DFT results

Nb₆IrAl [#200] was studied in r2SCAN, where its heat of formation equals -0.39 eV atom⁻¹. Pd₄S [#114] (+3.6% strain along [100], no Poisson relaxation) was studied in r2SCAN (remark: without LO-TO splitting), where its maximum zone-center phonon frequency (no LO-TO splitting) equals 300 1/cm. Rh₄Bi₄Se₃S [#146] (ε_[11-20] = +1.6%, uniaxial) was studied in HSE06, where its theoretical band gap equals 0.75 eV. Within HSE06, Sc₂CuGa₃ [#156] is found to have a volume per atom of 17.4 Å3/atom. Within revTPSS, MgCdS2 [R3m] (-0.5% uniaxial strain along [0001]) is found to have a theoretical band gap of 2.03 eV. Cd₂ZrO₄ [#55] was studied in r²SCAN+D3(BJ)-ATM (remark: without LO-TO splitting), where its maximum zone-center phonon frequency (no LO-TO splitting) equals 646 1/cm. Within r2SCAN, GaAl₄PSb₄ [#160] (biaxially strained by +3% in the (0001) plane) is found to have a theoretical band gap of 0.40 eV. Within PBEsol, SrZrO₃ [#62] (biaxially strained by +1% in the (001) plane) is found to have a volume per atom of 13.8 Å3/atom. Experimentally, unstrained SrZrO3 (Pnma) has a volume of 13.79 Å³/atom (diffraction). Within PET-OMat-S (machine-learned potential), InGaS₂Te [#9] is found to have a shear modulus (VRH average) of 12.46 GPa, a Young's modulus (Voigt–Reuss–Hill average) of 31.08 GPa, a highest zone-center phonon frequency of the computed cell of 360.8 1/cm, a ΔH_mix relative to Ga₂S₂Te (Cc) and In₂S₂Te (Cc) of 8.527 meV atom⁻¹, a Hill-averaged Poisson ratio of 0.247 and an isotropic aggregate VP of 2.979 km/s. Within PBEsol, Fe₅W₃ [#155] is found to have an aggregate shear-wave velocity VS of 2.840 km/s and an elastic Debye temperature θD of 407.5 K. Within DD-RSH-CAM, Cs3AgMoWO8 [P3m1] is found to have a theoretical lowest direct bandgap of 7.967 eV. Mg₃HgS₃Se [#8] was studied in PET-MAD-S 1.6 (machine-learned potential), where its shear modulus (VRH average) equals 18.37 GPa, its Young's modulus (Voigt–Reuss–Hill average) equals 49.53 GPa, its Hill-averaged Poisson ratio equals 0.348, its isotropic aggregate VP equals 4.546 km/s, its aggregate shear-wave velocity VS equals 2.195 km/s and its elastic Debye temperature θD equals 253.2 K. Within HSE12, NbGa [#63] is found to have a theoretical band gap of 0.00 eV. AuRhO₂ [#194] was studied in HSE06, where its theoretical band gap equals 1.73 eV. Zr7Au [P4/mmm] was studied in HSE06, where its theoretical band gap equals 0.00 eV. Within PBEsol, Ti₂Cr [#63] (ε_[010] = +2.4%, uniaxial) is found to have a lowest optical phonon frequency at Γ (imaginary shown as negative) of 117.1 1/cm.